## Co8Nb2TaTi (space group R3m, #160)
PBEsol results
volume: 12 Å³/atom

## Ru4GeSi3 (space group R3, #146), biaxial ε_∥ = -4.5%, (0001) plane
PET-OMat-S (machine-learned potential) results
energy relative to the unstrained cell: 69.66 meV/atom
mean in-plane stress, positive in tension: -18.96 GPa

## FePb2H6 (space group Fm-3m, #225)
MACE-MPA-0 (machine-learned potential) results
remark: without LO-TO splitting
highest zone-center phonon frequency: 1642 cm-1

## LiAgPd2 (space group Fm-3m, #225)
PET-OMat-S (machine-learned potential) results
bulk modulus: 96 GPa

## Pd3CoGeSi3 (space group Pm, #6)
PBE results
volume: 15 Å³/atom

## bct Sn (space group I4/mmm), started as I4/mmm
PBEsol results
computed band gap: 0.0 eV
experimental value: Sn (Fd-3m): band gap = 0 eV (at an unstated temperature)

## MgZnCo4O8 (space group F-43m)
PBEsol results
volume: 9 Å³/atom

## Janus SnSSe
HSE03 results
computed smallest direct gap: 1.863 eV

## Ge2SSe (space group Pmn21, #31), biaxial ε_∥ = +1.2%, (010) plane
rev-vdW-DF2 results
energy relative to the unstrained cell: 1.649 meV/atom
mean in-plane stress, positive in tension: 1.079 GPa

## 3R-WSe2 (space group R3m)
PBE+D3(BJ) results
lattice constant a: 3.282 Å
lattice constant c: 19.12 Å
density: 9.547 g/cm³
mean distance to the nearest neighbour: 2.534 Å
shortest distance from Se to its first shell of neighbours: 2.533 Å
longest distance from Se to its first shell of neighbours: 2.535 Å
experimental value: WSe2 (P63/mmc): density = 9.2 g/cm³

## Al3Ga2InN6 (space group P3m1, #156), -3% axial strain along [0001] at fixed cross-section
PBEsol results
computed smallest direct gap: 1.372 eV

## GaAl4N5 (space group Imm2)
MACE-MPA-0+D3(BJ) (machine-learned potential) results
volume: 11 Å³/atom